| compound | symmetry | system | method | remark | result | measured |
|---|---|---|---|---|---|---|
| BN | - | Si-on-B substitution in a sheet, 25% Si | GGA-PBEsol | doubtful | valence band maximum below the vacuum level 4.53 eV | - |
| GaBP2 | P-4m2 | - | DFT-LDA | doubtful: it includes the strain energy of another functional's geometry | enthalpy of mixing ΔH_mix from the F-43m end members GaP and BP 218.9 meV per atom | - |
| SnGeS2Se2 | C2/m | sheet, 1 layer | HSE06@PBE | - | computed band-gap energy 0.90 eV | - |
| Tl3SbS3 | #160 | P-on-S substitution, 1 in 12 | SevenNet-l3i5 (machine-learned potential) | - | substitutional energy 1.27 eV | - |
| MgCr2O4 | #141 | neutral O vacancy defect, 28-atom cell | GGA-PBEsol | - | computed widest gap in the density of states around EF 0.834 eV; computed E_LUMO − E_HOMO 0.834 eV | MgCr2O4 (Fd-3m): band gap 2.98 eV (nanostructure) |
| α-Bi2O3 | #14 | (0 1 0) surface, 8.1 Å film | HSE06@PBE | - | valence band maximum below the vacuum level 5.90 eV | - |
| zinc blende HgS | - | - | MACE-MPA-0+D3(BJ) (machine-learned potential) | - | volume 26.1 Å3/atom | volume 25.05 Å³/atom (diffraction) |
| HfSnGeSiO8 | #47 | - | GGA-PBEsol | - | ΔHf -2.32 eV/atom | - |
| Li4BaP2 | #141 | - | GGA-PBEsol | - | hole eff. mass (directional harmonic avg.) 2.687 m0; G_Hill 9.79 GPa; Young's modulus (Voigt–Reuss–Hill average) 26.45 GPa; C11 69.87 GPa; C12 2.12 GPa | - |
| zircon-type YPO4 | - | (1 1 0) surface, 4.9 Å film | PBE0 | - | E_vac − E_CBM 2.06 eV | - |
| MnSb | - | (10-10) surface slab, about 10 Å thick, with P for the outermost Sb | GGA-PBEsol | - | electron work function 4.72 eV | - |
| Ta2NbC3 | Immm | - | rev-vdW-DF2 | - | electronic density of states near the Fermi level (within about 0.4 eV) 0.323 states/eV per atom | - |